Calculated properties

Measurements on Y2O3 (Ia-3) find a volume of 14.87 Å³/atom (diffraction). r²SCAN predicts that yttrium sesquioxide in R-3c, #167 has a volume of 14.6 Å³/atom. r2SCAN+U predicts that Bi2Co4O9 in Pbam, #55 has a net moment of 0.00 μB/atom. r²SCAN gives Ta2Zn3Al14Ge in I4/mmm a ratio of the second-greatest to the greatest of the three principal plasma energies of 1, a share of sunlight that a flat surface absorbs of 22 %, a transmittance of daylight through a film 10 nm thick of 13 %, a plasmonic quality −ε1/ε2 at 633 nm of 0.68, a reflectance at 633 nm of 73 % and a contrast of the reflectance between polarisations at 633 nm of 9 points. r²SCAN predicts that Cs2Li2SnO4 (010) in P-1, #2 has a surface energy of 0.32 J/m2. r2SCAN, calibrated gives tin(II) fluoroborate in Fm-3m, #225 an isomer shift of ¹¹⁹Sn of 4.91 mm/s. r²SCAN gives BiMgAlS4 in P4/nnc, #126 a shear modulus of 12 GPa and a Young's modulus of 32 GPa. HSE gives LaBi2Te4I in P3m1, #156 a calculated least direct gap of 1.26 eV. r²SCAN predicts that HfSn3O8 in P2/m, #10 has a volume of 12.2 Å³/atom. Ziman's formula (on r2SCAN's electron-phonon coupling, with PBEsol's spin-orbit correction) gives tungsten monophosphide in P6_3/mmc, #194 a rise of the phonon-limited resistivity with temperature at 300 K in r2SCAN, with any correction for spin-orbit coupling of 0.363 % per K. r2SCAN+rVV10 predicts that TaOCl3 in P63/m has a shear modulus of 15 GPa and a Young's modulus of 36 GPa. GGA-PBEsol gives CrTc2C2 in P6_3/mmc, #194 a net moment of 0.00 μB/atom. When OsGe2 (C2/m) is measured, the density is 11.9 g/cm³ (monoclinic, X-ray density). r²SCAN predicts that OsGe2 in C2/m has a density of 11.81 g/cm³, an energy above competing phases of -12 meV/atom, a cohesive energy of 5.32 eV/atom and a states at Fermi level of 0.09 per eV per atom.